DFT results

Compound & Space group & System & Theory & Remark & net magnetic moment μ [μB per atom] & measured \\
\hline
rhombohedral As$_2$FeAlO$_6$ & R3m & - & DFT (LDA) & - & 0.50 & - \\
cubic ErPtBi & F-43m & - & DFT-r2SCAN & - & 0.97 & - \\
Hf3VCN3 & Amm2 & - & LAK & - & 0.25 & - \\
tetragonal molybdenum dioxide & - & uniaxial strain ε = -1% along [110] & DFT (LDA) & - & 0.54 & - \\
cubic FeMn & Pm-3m & - & r2SCAN+rVV10 & - & 1.53 & - \\
orthorhombic KYCrO$_3$ & Imm2 & - & DFT-PBE & not the ground state & 0.53 & - \\
tetragonal FePt$_2$Co & P4/mmm & - & DFT-r2SCAN & - & 1.49 & - \\
MoVS2Se2 & P3m1 & - & DFT (LDA) & - & 0.00 & - \\
V2NbMoO8 & Cmmm & +0.8% uniaxial strain along [001] & DFT-PBEsol & - & 0.30 & - \\
PrOCl & P4/nmm & - & DFT (LDA) & - & 0.67 & - \\
AuRuC2O6 & R-3 & - & WC & - & 0.08 & - \\
hexagonal CuCo$_2$ & P-6m2 & - & DFT (LDA) & - & 1.09 & - \\
pyrite cobalt disulfide & - & - & DFT-PBE & - & 0.32 & saturation moment per atom 0.2933 μB (single crystal, 4.2 K, magnetization) \\
rhombohedral MgY$_4$ScFe$_2$ & R-3m & - & DFT (LDA) & - & 0.24 & - \\
orthorhombic Li$_{12}$Mn$_4$SO$_{11}$ & Amm2 & - & DFT-HSE06 & not the ground state & 0.57 & - \\
rhombohedral RuCo$_3$Si$_4$ & R3 & biaxially strained by +2% in the (0001) plane & DFT (LDA) & - & 0.00 & - \\
cubic TiRe$_{12}$Mn$_4$Ru$_{12}$ & I-43m & - & DFT-PBE & - & 0.00 & - \\
tetragonal Ruddlesden–Popper La4310 & - & uniaxial strain ε = +1.5% along [001] & revPBE & - & 0.00 & - \\
orthorhombic SrBaMn$_2$O$_5$ & Pmmm & - & DFT-PBE & - & 0.78 & - \\
DyTaO4 & P2/c & -2% uniaxial strain along [010] & SCAN & not the ground state & 0.83 & - \\
rhombohedral IrCo & R-3m & biaxially strained by -1.6% in the (0001) plane & DFT-PBEsol & - & 0.00 & - \\
LaCeO3 & P3m1 & +2.4% biaxial strain in the (0001) plane & DFT-PBEsol & - & 0.20 & - \\
tetragonal La$_2$TiMnO$_6$ & P4/mmm & - & DFT-PBE & - & 0.29 & - \\
tetragonal Fe$_6$PtNi & P4/mmm & uniaxial strain ε = +0.75% along [110] & DFT-PBEsol & - & 2.13 & - \\